{"compound": "MgYPdAu", "space_group": "F-43m", "method": "SevenNet-l3i5 (machine-learned potential)", "bulk modulus K [GPa]": 83}
{"compound": "CoAuBi3", "space_group": "P2_1/m", "system": "+2% biaxial strain in the (001) plane", "method": "DFT (PBEsol)", "lowest zone-center optical phonon frequency (negative if imaginary) [cm⁻¹]": 30.24}
{"compound": "BCl", "space_group": "P4_2/nmc", "system": "at 2 GPa", "method": "HSE06+D3", "mean atomic volume [Å3/atom]": 19.6, "lab value": "BCl (P42/nmc) at ambient pressure: volume = 22.29 Å³/atom (diffraction)"}
{"compound": "IrSF", "space_group": "P3m1", "system": "at 2 GPa", "method": "GW (G0W0 from r2SCAN)", "theoretical lowest direct band-gap energy E_dir [eV]": 3.015}
{"compound": "MgHg3SeTe3", "space_group": "R3m", "system": "+1.6% biaxial strain in the (0001) plane", "method": "DFT (r2SCAN)", "lowest zone-center optical phonon frequency (negative if imaginary) [cm⁻¹]": 15.98}
{"compound": "LiTlCl2", "space_group": "Cmcm", "system": "-1.5% biaxial strain in the (010) plane", "method": "SOGGA", "theoretical band gap [eV]": 3.07}
{"compound": "GdGa3O6", "space_group": "R3", "system": "+2.4% uniaxial strain along [0001]", "method": "PBEsol+SOC", "magnetic moment [Bohr magnetons per atom]": 0.70}
{"compound": "Ti4RhPd", "space_group": "P4/mmm", "method": "DFT (r2SCAN)", "density of states N(E) averaged over approximately EF ± 0.2 eV [states/eV per atom]": 0.627}
{"compound": "MnAl2", "space_group": "P4/mmm", "method": "DFT (PBEsol)", "magnetic moment [Bohr magnetons per atom]": 0.39}
{"compound": "AlGa3O4", "space_group": "P1", "method": "DFT (PBEsol)", "effective mass of electrons [m_0]": 0.28}
{"compound": "Ti3Cu4Sn2", "space_group": "P-62m", "method": "r2SCAN+SOC", "density of states N(E) averaged over approximately EF ± 0.2 eV [states/eV per atom]": 0.535}
{"compound": "GaAl3BAs5", "space_group": "R3m", "system": "+1.5% biaxial strain in the (0001) plane, other dimensions held", "method": "DFT (r2SCAN)", "lowest zone-center optical phonon frequency (negative if imaginary) [cm⁻¹]": 51.39}
{"compound": "LaNi3Rh2", "space_group": "Cmmm", "method": "DFT (r2SCAN)", "intrinsic resistivity at 300 K [μΩ·cm]": 25.9}
{"compound": "Mn2Al2SiGe", "space_group": "Imma", "method": "DFT (PBEsol)", "ΔE_mix vs. P4/nmm MnAlGe and P4/nmm MnAlSi [meV per atom]": 1.076, "VRH Poisson's ratio": 0.292, "longitudinal sound velocity vl (polycrystalline) [km/s]": 6.741, "polycrystalline shear wave velocity [km/s]": 3.656, "elastic-constant Debye temperature TD [K]": 504.0}
{"compound": "LaAgCdAs2", "space_group": "P3m1", "method": "DFT-LDA", "remark": "doubtful: the gap is so narrow that the bands may be inverted", "hole effective mass mh* harmonically averaged over directions [m_0]": 0.075}
{"compound": "Ta4ZrNbW2Co4", "space_group": "Amm2", "system": "+0.75% biaxial strain in the (001) plane", "method": "DFT (r2SCAN)", "lowest zone-center optical phonon frequency (negative if imaginary) [cm⁻¹]": 78.18}
{"compound": "Hf6Nb2CrIn3", "space_group": "Cmmm", "method": "DFT (PBEsol)", "E_form [eV atom⁻¹]": -0.12}
{"compound": "tetragonal AgInSe2", "system": "+1.5% biaxial strain in the (110) plane, other dimensions held", "method": "hybrid DFT (HSE06)", "remark": "without LO-TO splitting", "ω_max(Γ) [cm⁻¹]": 200, "lab value": "unstrained AgInSe2 (I-42d): highest zone-centre phonon = 219 cm⁻¹ (single crystal, polarised far-infrared reflectivity at room temperature)"}
{"compound": "CaSn2S3", "space_group": "P-3m1", "system": "on the lattice of CaSn2Se3", "method": "hybrid DFT (HSE06)", "theoretical lowest direct band-gap energy E_dir [eV]": 1.186}
{"compound": "NbW6", "space_group": "R-3m", "method": "DFT (r2SCAN)", "mean atomic volume [Å3/atom]": 16.1}
{"compound": "Y3CoZn2", "space_group": "P4/mmm", "method": "hybrid DFT (HSE06)", "magnetic moment [Bohr magnetons per atom]": 0.08}
{"compound": "ScZrP", "space_group": "P4/nmm", "system": "on the lattice of ScTiP", "method": "DFT (r2SCAN)", "intrinsic resistivity at 300 K [μΩ·cm]": 37.1}
{"compound": "KTaO3", "space_group": "Pm-3m", "system": "+1.8% shear strain between [001] and [110]", "method": "hybrid DFT (HSE06)", "theoretical band gap [eV]": 3.47, "lab value": "unstrained KTaO3 (perovskite, Pm-3m): band gap = 3.5 eV (approximate)"}
{"compound": "Hg2PdCu3", "space_group": "P-3m1", "method": "DFT (r2SCAN)", "mean atomic volume [Å3/atom]": 15.0}
{"compound": "chalcopyrite CuBS2", "system": "+1.5% biaxial strain in the (100) plane", "method": "DFT (r2SCAN)", "lowest zone-center optical phonon frequency (negative if imaginary) [cm⁻¹]": 101.9, "mean electronic dielectric constant ε∞": 7.785, "direction-averaged n(0)": 2.790}
{"compound": "Th4N4BrCl3", "space_group": "I4mm", "method": "hybrid DFT (HSE06)", "theoretical band gap [eV]": 3.65}
{"compound": "tetragonal SrWO4", "method": "mBJ", "theoretical band gap [eV]": 5.50}
{"compound": "Ni5Sn", "space_group": "R32", "method": "DFT (r2SCAN)", "volumetric mass density [g cm⁻³]": 9.621, "mean nearest-neighbour distance [Å]": 2.513, "lattice parameter a [Å]": 4.423, "lattice constant c [Å]": 12.60, "mean distance d_avg of the 12 nearest atoms from the Ni site [Å]": 2.559}
{"compound": "AsSeBr", "space_group": "P21/m", "method": "HSE06+D3(BJ)", "remark": "without LO-TO splitting", "ω_max(Γ) [cm⁻¹]": 274}
{"compound": "SrBa3S4", "space_group": "R-3m", "method": "DFT (r2SCAN)", "E_form [eV atom⁻¹]": -2.45}
{"compound": "layered perovskite Rb2MgF4", "system": "+1% uniaxial strain along [100]", "method": "AM05", "theoretical lowest direct band-gap energy E_dir [eV]": 6.560}
{"compound": "MgHgZnCdTe4", "space_group": "Cm", "system": "-3% biaxial strain in the (010) plane", "method": "DFT (PBEsol)", "mean atomic volume [Å3/atom]": 31.5}